- FrCsAgScCl6 (F-43m): r2SCAN density 4.137 g/cm³, mean distance to the nearest neighbour 2.768 Å, lattice constant a 10.50 Å, mean distance from the Sc site to its 6 nearest neighbours 2.500 Å
- WPd3 (P63/mmc): r2SCAN resistivity from phonons at 300 K (in the basal plane) 17.50 μΩ cm, resistivity from phonons at 300 K (along c) 92.32 μΩ cm, electron-phonon coupling constant λ 0.414, electrons' mean free path at 300 K 5.976 nm
- Ba2MgAl7 (P-4m2): PBEsol shear modulus (Hill average) 38.15 GPa, Young's modulus (Hill average) 91.98 GPa, elastic constant C11 93.00 GPa, elastic constant C12 22.87 GPa, elastic constant C13 34.79 GPa, elastic constant C33 99.55 GPa
- KAgSe (P4/nmm): LDA volume 24 Å³/atom [experimental value: volume = 25.84 Å³/atom (diffraction)]
- CaIr2SiPb (I4mm), on the lattice of CaIr2SiGe: r2SCAN lowest optical phonon at the zone centre (negative if imaginary) 100.1 cm⁻¹
- CoBiS (Pmn21): PET-OMat-S (machine-learned potential) shear modulus (Hill average) 56.21 GPa, Young's modulus (Hill average) 142.6 GPa, Poisson's ratio (Hill average) 0.269, longitudinal speed of sound in a polycrystal 4.435 km/s, transverse speed of sound in a polycrystal 2.494 km/s, elastic Debye temperature 313.1 K
- CaSrZnN2 (I4mm): MS0 volume 18 Å³/atom
- Y2ZrZn (P4mm): vdW-DF3-opt2 formation energy -0.1 eV/atom